{"compound": "orthorhombic MnFe2Co2Ni7", "space_group": "Pmmm, orthorhombic", "method": "PBE", "electronic density of states near the Fermi level (within about 0.4 eV) [states/eV per atom]": 0.877, "spin polarization near EF [%]": -36.39, "maximum local spin moment [μ_B]": 3.199}
{"compound": "orthorhombic ordered Hf0.5Ti0.5Si2", "space_group": "F222, orthorhombic", "system": "Zr incorporated on the Hf sublattice (Zr_{Hf}), 1 in 6", "method": "PBEsol", "electronic density of states near the Fermi level (within about 0.4 eV) [states/eV per atom]": 0.339}
{"compound": "GaAlNAs", "space_group": "P3m1", "system": "neutral Ga vacancy (4-fold site), 32-atom cell", "method": "LDA", "electronic density of states near the Fermi level (within about 0.4 eV) [states/eV per atom]": 0.142}
{"compound": "trigonal Al5BN4P2", "space_group": "P3m1, trigonal", "method": "LDA", "electronic density of states near the Fermi level (within about 0.4 eV) [states/eV per atom]": 0.120}
{"compound": "trigonal YPdAl", "space_group": "P31m, trigonal", "system": "Zn incorporated on the Pd sublattice (Zn_{Pd}) (9-fold site), 1 in 9", "method": "AM05", "electronic density of states near the Fermi level (within about 0.4 eV) [states/eV per atom]": 0.664}
{"compound": "fcc gold", "method": "PBE", "electronic density of states near the Fermi level (within about 0.4 eV) [states/eV per atom]": 0.301, "isotropically averaged Drude plasma energy [eV]": 8.975, "directionally averaged resistivity–mean free path product [10⁻¹⁶ Ω m²]": 8.358, "measured": "plasma energy 9 eV"}
{"compound": "tetragonal CaCo2As2", "space_group": "I4/mmm, tetragonal", "method": "RPBE", "electronic density of states near the Fermi level (within about 0.4 eV) [states/eV per atom]": 0.626, "spin polarization near EF [%]": 6.76, "maximum local spin moment [μ_B]": 0.687, "measured": "ordered moment 0.37 μB (for Co, 10 K, saturation magnetisation)"}
{"compound": "trigonal Ge2SbGaTe5", "space_group": "P3m1, trigonal", "method": "LDA", "electronic density of states near the Fermi level (within about 0.4 eV) [states/eV per atom]": 0.341}